DFT results

## RbAu2AsS4 (space group I222), P_As defect, 1/4 substitution
AM05 results
calculated widest gap near the Fermi level: 1.296 eV
calculated gap between filled and empty levels: 1.296 eV

## Mg4Pb8Se11I (space group P-3m1)
vdW-DF results
calculated widest gap near the Fermi level: 0.674 eV
calculated gap between filled and empty levels: 0.000 eV

## magnesium zinc telluride Mg2Zn5Te7 (space group Imm2), neutral V_Te defect (site 4 of 4), 28 atoms per supercell
DSH results
calculated widest gap near the Fermi level: 2.415 eV
calculated gap between filled and empty levels: 2.415 eV

## Mn2Cl2BrI (space group Cm), neutral Br-on-I antisite, 24-atom cell
DD-RSH-CAM results
calculated widest gap near the Fermi level: 4.610 eV
calculated gap between filled and empty levels: 4.610 eV
net spin moment of the cell: 0.000 μB
largest spin moment on one atom: 4.719 μB

## spinel Ni2GeO4, Si_Ni defect, 1/8 substitution
CAM-B3LYP results
calculated widest gap near the Fermi level: 4.584 eV
calculated gap between filled and empty levels: 4.584 eV
net spin moment of the cell: 14 μB
largest spin moment on one atom: 1.733 μB

## calcium copper oxide CaCu2O4 (space group Pmna), Zn_Cu defect, 1/8 substitution
HSE results
calculated widest gap near the Fermi level: 1.629 eV
calculated gap between filled and empty levels: 1.629 eV
net spin moment of the cell: 1 μB
largest spin moment on one atom: 0.283 μB

## chalcopyrite CuGaTe2 (space group I-42d), Mo_Ga defect, 1/10 substitution
HSEsol results
calculated widest gap near the Fermi level: 1.216 eV
calculated gap between filled and empty levels: 1.216 eV
net spin moment of the cell: 1 μB
largest spin moment on one atom: 0.873 μB
expt.: CuGaTe2 (I-42d): band gap 1.24 eV (300 K, p-type)

## Zr3GeO8 (space group I-42m), Se substituting for Ge, 1 in 4
B3PW91 results
calculated widest gap near the Fermi level: 4.860 eV
calculated gap between filled and empty levels: 4.860 eV

## scandium aluminum niobium oxide ScAlNb2O8 (space group Cm), neutral V_O defect (site 3 of 8), 36 atoms per supercell
HSE results
calculated widest gap near the Fermi level: 3.623 eV
calculated gap between filled and empty levels: 1.389 eV
net spin moment of the cell: 2 μB

## rock-salt SrS (space group Fm-3m), neutral V_Sr defect, 32 atoms per supercell
HSE results
calculated widest gap near the Fermi level: 3.258 eV
calculated gap between filled and empty levels: 0.000 eV
net spin moment of the cell: 2 μB
largest spin moment on one atom: 0.172 μB
expt.: undoped SrS (Fm-3m): band gap 4.1 eV (298 K)

## zinc sulfide ZnS (space group P3m1)
M06-SX results
calculated widest gap near the Fermi level: 3.556 eV
calculated gap between filled and empty levels: 3.556 eV
expt.: ZnS (phase not stated): band gap 3.8 eV (direct)

## strontium tantalum oxide Sr2Ta2O7 (space group Cmcm), Sc_Sr defect (6-fold site), 12.5% Sc doping
HSE results
calculated widest gap near the Fermi level: 4.282 eV
calculated gap between filled and empty levels: 0.000 eV
expt.: undoped Sr2Ta2O7 (Cmcm): band gap 4.6 eV